Calculated properties

| Compound | Space group | System | Theory | Remark | Result | experiment |
|---|---|---|---|---|---|---|
| VAu2 | Cmcm | -1.5% biaxial strain in the (001) plane | PET-OMat-S (machine-learned potential) | doubtful | volume per atom 16.4 Å^3/atom | unstrained VAu2 (Cmcm): volume = 15.93 Å³/atom (diffraction) |
| Hg₂U | P6/mmm | - | r2SCAN | - | density of states within about 0.2 eV of the Fermi energy 0.646 states/eV per atom; ⟨v_F⟩ 3.479 10⁵ m/s; spin polarisation of the electronic states near the Fermi level 45.75 %; largest local spin magnetic moment μ_spin 3.046 μ_B | - |
| TaNi₂YO₆ | R3 | - | PBEsol | - | ΔE_f -2.19 eV atom⁻¹ | - |
| wurtzite-kesterite ZnCu₂SiS₄ | - | - | HSE06 | - | theoretical band-gap energy 3.10 eV | ZnCu2SiS4 (β): optical gap = 3.2 eV (powder, approximate, absorption edge of α/β mixture, diffuse reflectance) |
| LaMnTiSi2 | I-4m2 | - | LDA | - | ΔE_f -0.59 eV atom⁻¹ | - |
| FeLa₂Te | R3̄m | keeping the La₂GaTe lattice | LDA | - | net spin moment 0.34 μ_B/atom | - |
| Ca2RuCuO6 | R3 | - | HLE16 | - | largest local spin magnetic moment μ_spin 1.465 μ_B | - |
| α-rhombohedral B | - | under biaxial strain of +2.4% in the (112̄0) plane, other dimensions fixed | PET-OMAD-S (machine-learned potential) | - | energy difference ΔE with respect to the unstrained lattice 13.25 meV atom⁻¹; average of the two in-plane principal stresses (tension taken as positive) 11.68 GPa | - |
| GaAlNSb | Pm | - | PBEsol | - | density of states within about 0.4 eV of the Fermi energy 0.248 states/eV per atom; relative energy E_rel (reference: Pmc21 ordering) 19.73 meV atom⁻¹ | - |
| RhV₇ | Im3̄m | - | r2SCAN | - | volume per atom 13.2 Å^3/atom | - |
| V₂Ni₂Au₂O₁₁ | C2/m | - | PBE+U | - | volume per atom 12.5 Å^3/atom | - |
| Cd3ZnS2Te2 | P3m1 | - | AK13 | - | hole effective mass (harmonic mean over directions) 0.473 m_0 | - |